Compound, Symmetry, System, experiment, Theory, Remark, Result
Ru4RhCo3, Pmm2, "+2% biaxial strain in the (001) plane, other dimensions held", -, DFT-PBEsol, -, average nearest-neighbor distance 2.576 Å; shortest Co–neighbor distance in the first coordination shell 2.550 Å; distance from cobalt to the furthest atom in its first coordination sphere 2.688 Å
Zr4SeTe7, P3m1, -, -, DFT-r2SCAN, doubtful: it includes the strain energy of another functional's geometry, formation energy from the elements -1.00 eV/atom
Co2Rh2Ru2TiTa, Pmmm, -, -, DFT-PBE, -, density of states within about 0.2 eV of the Fermi energy 1.046 states/eV per atom
BaCdBiF, P4/nmm, +2% uniaxial strain along [001], -, PET-MAD-S 1.6 (machine-learned potential), -, volume per atom 27.2 Å3/atom
GeTi2O6, C2, -, -, rigid-ion Morse (force field), doubtful, bulk modulus B 97 GPa
CSi5, P-6m2, +1% (0001) biaxial strain, -, DFT-r2SCAN, -, cell length a 3.612 Å; lattice parameter c 18.02 Å; crystallographic density D_x 2.487 g/cm³; average nearest-neighbor distance 2.139 Å; shortest Si–neighbor distance in the first coordination shell 1.928 Å; distance from silicon to the furthest atom in its first coordination sphere 2.355 Å
SiGe, Cm, uniaxially strained by +1.2% along [010], "Si0.5Ge0.5 (alloy, amorphous): optical gap = 1.45 eV (film, hydrogenated a-Si,Ge:H, about 50 at.% Ge, glow discharge, Tauc plot)", DFT (LDA), -, calculated E_g 0.43 eV
MgHgPtGd, F-43m, at 3 gigapascals, -, DFT-PBEsol, -, net magnetization 1.78 Bohr magnetons per atom
FePtNi2, Pmma, -, -, DFT-PBE, -, net magnetization 1.18 Bohr magnetons per atom
WMoS4, P-6m2, +2.4% uniaxial strain along [0001], "unstrained WMoS4 (alloy, P63/mmc): band gap = 1.4 eV (photoluminescence at ambient conditions)", GW (G₀W₀@LDA), -, calculated E_g 1.42 eV
Mo2SSe2Te, Pm, -, -, GW (G₀W₀@PBE), -, calculated E_g 0.98 eV
Cu2FCl, P4/mmm, at 8 gigapascals, -, PBE+U, -, volume per atom 12.9 Å3/atom
RuCo, R-3m, at the lattice parameters of CoFe, -, DFT-PBEsol, doubtful, density of states within about 0.2 eV of the Fermi energy 1.152 states/eV per atom
Ba3In2O5Cl2, I4/mmm, -, -, DFT-PBEsol, without LO-TO splitting, top zone-centre optical mode 692 cm⁻¹
ScBiO3, R3c, -0.5% (0001) biaxial strain, -, DFT-PBEsol, doubtful, harmonic mean of the directional hole effective masses 1.967 m₀
GeS, -, "ultrathin sheet, ε_biax = +1.5% in plane", -, HSE06@PBE, -, calculated E_g 2.62 eV
TiZrHf2O8, Cm, -3% (010) biaxial strain, -, DFT-PBEsol, -, harmonic mean of the directional hole effective masses 2.469 m₀; E_strain 28.87 meV atom⁻¹; mean in-plane normal stress in the tension-positive convention -12.03 GPa
Ni7Pd, Pmmm, "+1.5% biaxial strain parallel to (001), zero out-of-plane strain", -, DFT-PBE, -, average nearest-neighbor distance 2.480 Å; shortest Ni–neighbor distance in the first coordination shell 2.460 Å; distance from nickel to the furthest atom in its first coordination sphere 2.843 Å
rock-salt GeSe, Fm-3m, at 3 gigapascals, GeSe (Pnma) at ambient pressure: volume = 22.91 Å³/atom (diffraction), PW91, -, volume per atom 21.7 Å3/atom
Al2In2Sr, Imm2, -, -, DFT (LDA), -, formation energy from the elements -0.29 eV/atom
GeBiInS4, I-4m2, -, -, PET-OMat-S (machine-learned potential), -, formation energy from the elements -0.25 eV/atom
rock-salt VN, Fm-3m, -, -, DFT (LDA), -, density of states within about 0.2 eV of the Fermi energy 0.781 states/eV per atom; mean Fermi velocity ⟨v_F⟩ 4.552 10⁵ m/s
MgNd, P4/mmm, -, "MgNd (Pm-3m): ordered moment = 2.56 μB (for Nd, give or take 0.1, at 1.6 K, by neutron diffraction, on a powder)", DFT-r2SCAN, -, density of states within about 0.4 eV of the Fermi energy 1.984 states/eV per atom; maximum site-projected spin moment 3.080 μB
InTaScAs, Pmmn, -, -, DFT-r2SCAN, -, cell length a 3.515 Å; unit-cell edge length b 5.566 Å; lattice parameter c 8.569 Å; crystallographic density D_x 8.233 g/cm³; average nearest-neighbor distance 2.640 Å